Computed values

At the r2SCAN level, ordered MgTiIrIn0.5Al0.5 (P-4m2) ((001) biaxial strain, ε = -1%) shows a harmonic average of the effective mass of holes over crystal directions of 0.666 m₀, a median optical transition energy E_med of 2.655 eV, an elastic strain energy of 1.426 meV per atom and an average in-plane normal stress (+ tensile, − compressive) of -1.376 GPa.
According to TASK, Cs2NaLaF6 (I4/m) (with the lattice vectors of Rb2NaLaF6) (remark: doubtful) has a harmonic average of the effective mass of holes over crystal directions of 5.282 m₀.
At the rVV10 level, C4H3N3 (Pc) (under uniaxial strain of +1.5% in the [001] direction) (remark: doubtful) shows a harmonic average of the effective mass of holes over crystal directions of 4.995 m₀.
According to revTPSS, YAl2GaN4 (Cmmm) (with the lattice vectors of ScAl2GaN4) (remark: doubtful) has a harmonic average of the effective mass of holes over crystal directions of 0.585 m₀.
According to r²SCAN+D3(BJ), ordered In0.75Ga0.25Te0.25Se0.75 (R3m) has a harmonic average of the effective mass of holes over crystal directions of 0.200 m₀.
At the rVV10 level, C18H10Cl2O2S2 (P-1) (under uniaxial strain of +1.5% in the [100] direction) (remark: doubtful) shows a harmonic average of the effective mass of holes over crystal directions of 4.396 m₀.
At the LDA level, ordered Cd0.5Hg0.25Zn0.25S (Pm) ((001) biaxial strain, ε = +1.5%) shows a harmonic average of the effective mass of holes over crystal directions of 0.302 m₀, an elastic strain energy of 2.934 meV per atom and an average in-plane normal stress (+ tensile, − compressive) of 1.360 GPa.
According to mBEEF, C38H40Cl6N6O2S2 (P-1) has a harmonic average of the effective mass of holes over crystal directions of 1.041 m₀.
At the rev-vdW-DF2 level, Ga2Te5 (Cmc21) (remark: doubtful) shows a harmonic average of the effective mass of holes over crystal directions of 0.311 m₀.
According to r2SCAN, Ga4Al2AsSb5 (C2) (+1% biaxial strain in the (001) plane) has a harmonic average of the effective mass of holes over crystal directions of 0.104 m₀, an elastic strain energy of 1.832 meV per atom and an average in-plane normal stress (+ tensile, − compressive) of 1.079 GPa.
According to EV93, Li2AgF3 (P-3m1) (under 6 GPa) (remark: doubtful) has a harmonic average of the effective mass of holes over crystal directions of 2.923 m₀.
At the r²SCAN+rVV10 level, cubic double perovskite Sr2AlNbO6 ((111) biaxial strain, ε = +1.5%) (remark: doubtful: the result may have an error that comes from the set-up or the analysis) shows a harmonic average of the effective mass of holes over crystal directions of 1.248 m₀.
At the HSE06 level, MgMn2Sn2O5 (Cm) (remark: not the ground state; doubtful) shows a harmonic average of the effective mass of holes over crystal directions of 2.052 m₀.
At the LAK level, ZrSiS4 (I41/a) shows a harmonic average of the effective mass of holes over crystal directions of 0.611 m₀.
According to SOGGA, CN2OS2 (P212121) (remark: doubtful) has a harmonic average of the effective mass of holes over crystal directions of 6.787 m₀.
According to GLLB-SC, WAlO4 (C2/m) ((100) biaxial strain, ε = +2%) (remark: doubtful) has a harmonic average of the effective mass of holes over crystal directions of 7.182 m₀.
At the PBEsol level, CaAg2SnTe4 (I-42m) shows a harmonic average of the effective mass of holes over crystal directions of 0.238 m₀.
At the r²SCAN+D3(BJ) level, ordered Ga0.5Al0.5Te0.125Se0.875 (P3m1) ((0001) biaxial strain, ε = -0.75%) shows a harmonic average of the effective mass of holes over crystal directions of 0.278 m₀, an elastic strain energy of 1.194 meV per atom and an average in-plane normal stress (+ tensile, − compressive) of -0.928 GPa.
At the GFN1-xTB (tight binding) level, ZrS3 (Cmcm) (under uniaxial strain of +0.5% in the [001] direction) (remark: doubtful: it relaxed to a cell whose proportions differ from the given one's by over 8%) shows a harmonic average of the effective mass of holes over crystal directions of 2.168 m₀, an elastic strain energy of 0.138 meV per atom and a uniaxial stress σ (positive in tension) of 0.451 GPa. As measured, unstrained ZrS3 (P21/m) has a hole mass of 0.87 m_e (along b, nano-ARPES).
According to r2SCAN, AlB2N2P (P3m1) has a harmonic average of the effective mass of holes over crystal directions of 0.369 m₀.
According to rVV10, PbH3Cl (Cmc21) (remark: doubtful) has a harmonic average of the effective mass of holes over crystal directions of 1.256 m₀.
At the r2SCAN level, Sc2GeSe4 (P-1) shows a harmonic average of the effective mass of holes over crystal directions of 0.446 m₀ and a relative energy vs. C2/m ordering of 7.082 meV per atom.
At the N12 level, C7H8Se (P21) shows a harmonic average of the effective mass of holes over crystal directions of 3.366 m₀.
According to r²SCAN+D3(BJ), C6Cl8O4 (P-1) (under 3 GPa) (remark: doubtful) has a harmonic average of the effective mass of holes over crystal directions of 3.474 m₀.